Calculated properties

crystal & space group & case & theory & remark & result & lab value \\
\hline
CsKO & F-43m & - & PBE+D3(BJ) & - & hole effective mass (harmonic mean over directions) 2.365 m0; second-order elastic constant C11 68.93 GPa; second-order elastic constant C12 10.14 GPa; second-order elastic constant C44 -1.53 GPa & - \\
Li2FeO3 & Cmc21 & -1% biaxial strain in the (100) plane & GGA-PBEsol & - & net magnetization 0.0 μB per atom & - \\
CaZnGeSb2 & P-6m2 & on the lattice of CaZnGeAs2 & LDA & - & DOS within ~0.2 eV of EF 0.363 states/eV per atom & - \\
Ga3P2As & Imm2 & - & GFN1-xTB (tight binding) & - & θD from the mean sound velocity 337.6 K & - \\
Mg2Pb4S5Se & P3m1 & - & GGA-PBE & - & formation energy from the elements -0.7 eV/atom & - \\
NiTi2 & Fm-3m & - & GGA-PBE & without LO-TO splitting & highest Γ-point phonon frequency 249 cm^-1 & - \\
SrAl2TiO6 & I-42m & - & GGA-PBEsol & - & formation energy from the elements -2.9 eV/atom & - \\
Al4Te2SeS & Cm & - & PET-OMAD-S+D3(BJ) (machine-learned potential) & - & formation energy from the elements -0.5 eV/atom & - \\
TaWCN & P3m1 & - & LDA & - & formation energy from the elements -0.8 eV/atom & - \\
HfZr3Se8 & P-43m & - & GGA-PBEsol & - & atomic volume 23 Å^3/atom & - \\
wurtzite ZnSe & P63mc & +0.5% uniaxial strain along [0001] & HSE06@PBE & - & computed Eg (direct) 2.398 eV & unstrained ZnSe (wurtzite, P63mc): band gap 2.8 eV (300 K, direct) \\
Mg2SSe & P-4m2 & - & PET-OMAD-S (machine-learned potential) & - & formation energy from the elements -1.3 eV/atom & - \\
Zr3Hf & Pm-3m & - & PET-OMat-S (machine-learned potential) & - & formation energy from the elements 0.0 eV/atom & - \\
Ag2Se & Fm-3m & - & PW91 & - & formation energy from the elements 0.0 eV/atom & Ag2Se (P212121): formation enthalpy -9 kcal/mol (298 K) \\
Au4InGe & R3 & - & GGA-PBEsol & - & DOS within ~0.2 eV of EF 0.343 states/eV per atom & - \\
Cu2Cd2N & P4/mmm & at 3 GPa & AM05 & - & atomic volume 14 Å^3/atom & - \\
HfZrTi2Si8 & Cm & at 4 GPa & GGA-PBE & - & cell length a 7.176 Å; unit-cell edge length b 7.190 Å; unit cell dimension c 7.220 Å; calculated density 5.432 g/cm³; average nearest-neighbor distance 2.519 Å; shortest center-to-vertex distance in the Zr coordination polyhedron 2.661 Å & - \\
TiPtS4 & P3m1 & - & GGA-PBE & - & computed band gap 0.0 eV & - \\
hexagonal ReB2 & - & at 8 GPa & GGA-PBE & - & computed band gap 0.0 eV & - \\
zinc blende CdS & - & - & GGA-PBE & - & atomic volume 26 Å^3/atom & volume 24.81 Å³/atom (diffraction) \\
BaZrS3 & P63/mmc & - & GGA-PBEsol & doubtful: it includes the strain energy of another functional's geometry & formation energy from the elements -1.8 eV/atom & - \\
Sr2CaWO6 & P21/c & - & PBE0@PBE & - & computed band gap 5.7 eV & optical gap 3.6 eV (at room temperature, from the onset of optical absorption) \\
demicheleite-(Cl) (BiSCl) & - & +3% biaxial strain in the (001) plane & PBE+D3(BJ) & - & cell length a 8.012 Å; unit-cell edge length b 4.107 Å; unit cell dimension c 9.387 Å; calculated density 5.946 g/cm³; average nearest-neighbor distance 2.717 Å; shortest center-to-vertex distance in the S coordination polyhedron 2.623 Å & BiSCl (Pnma): a = 7.751, b = 3.995, c = 9.992 Å (diffraction, on the paper's own axes); unstrained BiSCl (Pnma): density 6.04 g/cm³ (298 K, X-ray) \\
GaGeSbSe4 & I-4m2 & at 6 GPa & GGA-PBEsol & - & computed band gap 0.0 eV & - \\